Simulation summary

Formula & Space group & System & Functional & Remark & Result & expt. \\
\hline
scheelite hafnium germanate & - & +3% isotropic strain within the (001) plane & GGA-PBEsol & - & lattice strain Δd/d_0 of the (001) planes -2.276 % & - \\
Se (elemental selenium) & P3_121 & - & DFT-LDA & doubtful: it includes the strain energy of another functional's geometry & E − E(C2/m) -71.04 meV per atom & - \\
Ni4AlAs3 & P-3m1 & P-3m1 order with 25% unlike pairs & SevenNet-0 (machine-learned potential) & - & incompressibility 133 GPa & - \\
FePt (iron platinum) & R-3m & - & GGA-PBE & - & volume per atom 14.2 Å³/atom & FePt (P4/mmm): volume 13.70 Å³/atom (diffraction) \\
barium lanthanum tantalum oxide (Ba2LaTaO6) & R-3 & - & GGA-PBEsol & - & volume per atom 15.9 Å³/atom & - \\
SnGeO4 & Cmmm & - & GGA-PBEsol & - & unit-cell parameter a 6.456 Å; b-axis lattice constant 6.560 Å; c 3.054 Å; ρ 6.557 g/cc; average nearest-neighbor distance ⟨d_NN⟩ 1.932 Å & - \\
hafnium titanium oxide (HfTi3O8) & Cm & P = 20 GPa & MACE-MPA-0 (machine-learned potential) & - & volume per atom 11.3 Å³/atom & - \\
ZrSiO4 (zirconium(IV) silicate) & P-4m2 & - & HSE06@PBE & - & calculated direct gap E_g,dir 4.131 eV & - \\
barium hafnium chromium oxide (BaHfCr2O7) & Imma & - & GGA-PBEsol & - & density of electronic states g(E) within roughly 0.4 eV on either side of the Fermi level 0.273 states/eV per atom; spin polarization near E_F 90.74 %; largest on-site spin moment 1.809 μB & - \\
BaTiO3 & Amm2 & -2.4% biaxial strain in the (001) plane, other dimensions held & rigid-ion Morse (force field) & doubtful & E(ε) − E(0) 19.74 meV per atom; average in-plane stress (tensile positive) -10.89 GPa & - \\
YAlS3 & P63/mmc & at 2.5 GPa & SCAN & doubtful: it includes the strain energy of another functional's geometry & enthalpy difference with respect to the Pm-3m structure -389.5 meV per atom & - \\
TiPbO2S & Pmm2 & - & SevenNet-0 (machine-learned potential) & doubtful: it relaxed to a cell whose proportions differ from the given one's by over 8% & formation energy per atom -1.84 eV atom⁻¹ & - \\
cubic perovskite sodium magnesium trifluoride & - & - & GGA-PBEsol & - & wavenumber of the lowest-lying optical phonon at the Brillouin zone centre (negative if imaginary) -36.47 cm-1; mean electronic dielectric constant ε_∞ 1.935; direction-averaged n(0) 1.391; n_e − n_o 0.000 & NaMgF3 (neighborite, Pnma): refractive index 1.364 (at 589 nm, mean index), size of the birefringence 0.003 (at 589 nm) \\
Li6TeO6 (lithium orthotellurate) & R-3 & - & GGA-PBEsol & - & average electron effective mass 0.74 m_0 & - \\
SrGa2 & P6/mmm & +1.6% uniaxial strain along [1-100] & r2SCAN meta-GGA & - & volume per atom 26.1 Å³/atom & - \\
rock-salt lithium hydride & - & - & DFT-LDA & without LO-TO splitting & ω_max(Γ) 666 cm-1 & highest zone-centre phonon 590.4 cm⁻¹ (zone-centre TO phonon) \\
Nb-Ni-Al compound Nb3Ni2Al7 & Fmmm & - & GGA-PBEsol & - & volume per atom 15.0 Å³/atom & - \\
PtSSe & P-3m1 & P-3m1 order with 12% unlike pairs & PBE+D3(BJ) & - & volume per atom 18.4 Å³/atom & - \\
CdSbS2Br & C2/m & - & GGA-PBE & - & calculated direct gap E_g,dir 1.533 eV & - \\
wurtzite carborundum & - & uniaxial [0001] strain of +0.5% & Vashishta (force field) & - & volume per atom 10.2 Å³/atom & unstrained SiC (P63mc): volume 10.34 Å³/atom (diffraction) \\
Ge2BiSbTe5 & R3m & +0.8% biaxial strain in the (0001) plane & DFT-LDA & - & E(ε) − E(0) 0.991 meV per atom; average in-plane stress (tensile positive) 0.662 GPa & - \\
Ga2AsSb & P3m1 & - & PET-OMat-S (machine-learned potential) & without LO-TO splitting & ω_max(Γ) 233 cm-1 & - \\
WMoS2Se2 & P3m1 & - & GFN1-xTB (tight binding) & - & volume per atom 18.1 Å³/atom & - \\
manganese aluminum telluride (MnAl2Te4) & Fmm2 & -0.8% isotropic strain within the (001) plane & GGA-PBEsol & - & average electron effective mass 0.69 m_0 & - \\
willemite-II Si3N4 & I-43d & +1.2% uniaxial strain along [111] & GFN1-xTB (tight binding) & doubtful & harmonic mean of the directional hole effective masses 2.411 m_0 & - \\
TiNiGe2Si2 & C2 & - & GGA-PBE & - & formation energy per atom -0.07 eV atom⁻¹ & - \\
cesium manganese fluoride (Cs3Mn2F9) & P6_3/mmc & - & PBE+U & - & formation energy per atom -2.89 eV atom⁻¹ & - \\
anatase-type SnO2 & I41/amd & - & GGA-PBE & without LO-TO splitting & ω_max(Γ) 698 cm-1 & SnO2 (rutile, P42/mnm): highest zone-centre phonon 776 cm⁻¹ (B2g Raman) \\
Ge3Si3N8 & Pm & -0.8% biaxial strain in the (010) plane & GGA-PBEsol & - & longest Ge–neighbour distance in the first coordination sphere 1.843 Å; lattice strain Δd/d_0 of the (010) planes 0.370 % & - \\
Hf-V-Mn compound HfVMn & Imma & uniaxial [001] strain of +2% & WC & - & density of electronic states g(E) within roughly 0.2 eV on either side of the Fermi level 0.655 states/eV per atom; E(ε) − E(0) 2.843 meV per atom; uniaxial normal stress (compression negative) 3.157 GPa & - \\
indium scandium aluminum oxide (InSc2AlO6) & R3 & - & MACE-MPA-0 (machine-learned potential) & - & volume per atom 11.4 Å³/atom & - \\
Lu-Pd-Ga compound LuPdGa2 & Cmmm & - & PET-OMAD-S (machine-learned potential) & doubtful: it relaxed to a cell whose proportions differ from the given one's by over 8% & polycrystalline shear modulus in the Voigt-Reuss-Hill approximation 32.59 GPa; polycrystalline Young's modulus (Hill) 87.66 GPa & - \\